Calculated properties

Task: estimate the LDA result for HfTi2 in P6/mmm.
Answer: computed band gap 0.0 eV

Q: What does MACE-MPA-0 (machine-learned potential) give for hexagonal InFeO3 in P63/mmc (remark: not the ground state)?
A: The volume is 12 Å³ per atom.
In the lab, it shows a volume of 11.67 Å³/atom (296 K, diffraction).

Task: estimate the optB88-vdW result for ZnCd3SeTe3 in R3m (-1.5% isotropic strain within the (10-10) plane).
Answer: computed band gap 0.3 eV

Q: What does rVV10 give for 2H-TaSe2?
A: The lowest optical phonon at the zone centre (negative if imaginary) is 15.99 cm⁻¹.

Q: What does GGA-PBEsol give for Pd2Zn3 in P-3m1?
A: The lowest optical phonon at the zone centre (negative if imaginary) is 100.8 cm⁻¹.

Q: What does rev-vdW-DF2 give for Zr2N (zirconium nitride) in P-3m1?
A: The volume is 16 Å³ per atom.

Q: What does HSE give for Rb2CaMgAs2 in P-4m2?
A: The computed band gap is 1.8 eV.

Task: estimate the r²SCAN result for Pd2Au intermetallic in Immm.
Answer: density of states within about 0.2 eV of the Fermi level 1.358 states/eV per atom, mean Fermi velocity 2.818 10⁵ m/s, Drude plasma energy (mean over directions) 6.111 eV, resistivity times mean free path, ρλ (mean over directions) 7.072 10⁻¹⁶ Ω m² and energy relative to the I4/mmm structure -6.62 meV/atom

Task: estimate the TASK result for BeAg2TiS4 (beryllium silver titanium sulfide) in I-42m (uniaxially strained by -3% along [100], zero transverse strain) (remark: doubtful: the differences between the cells may be largely numerical noise or rounding).
Answer: computed band gap 1.5 eV

Task: estimate the MACE-MPA-0 (machine-learned potential) result for Z-phase CrTaN.
Answer: lowest optical phonon at the zone centre (negative if imaginary) 74.65 cm⁻¹

Task: estimate the HISS result for ZnHg3Te4 in Amm2.
Answer: volume 35 Å³ per atom

Task: estimate the GGA-PBEsol result for CaYC4 (calcium yttrium carbide) in Cmmm (remark: without LO-TO splitting).
Answer: top optical phonon 1770 cm⁻¹